hcp lanthanum (P6_3/mmc, no. 194), (0001) in-plane biaxial strain of +1.6%, no out-of-plane cell relaxation by PET-OMat-S (machine-learned potential) (remark: without LO-TO splitting) => highest optical phonon frequency at Γ 38 cm⁻¹
stannite-type copper cadmium tin selenide by DFT-LDA => atomic volume 23.5 Å³ per atom; vs lab value: volume 24.26 Å³/atom (diffraction)
HfN3Zr2 (P-3m1, no. 164), uniaxial [11-20] strain of -1.2% by r2SCAN meta-GGA => density of states within about 0.4 eV of the Fermi energy 0.312 states/eV per atom, elastic strain energy 1.822 meV per atom, applied uniaxial stress (σ > 0 for tension) -4.151 GPa
La2NbO8Ta (P2, no. 3), same cell size and shape as Lu2TaNbO8 by vdW-DF2 (remark: doubtful) => mh* (harmonic average over directions) 1.226 mₑ
GeSe (germanium monoselenide), 2D sheet by r2SCAN meta-GGA => VBM depth below vacuum 4.63 eV
HfZrO4 (P-4m2) by r2SCAN meta-GGA => formation energy per atom -3.83 eV atom⁻¹
SrSnO3 (strontium stannate) (Pm-3m, no. 221), same cell size and shape as SrTiO3 by r2SCAN meta-GGA => theoretical VBM–CBM gap 3.85 eV; vs lab value: unstrained SrSnO3 (perovskite, Pnma): optical gap 4.06 eV
BaFLiTe (P4/nmm, no. 129) by PW91 => theoretical VBM–CBM gap 2.65 eV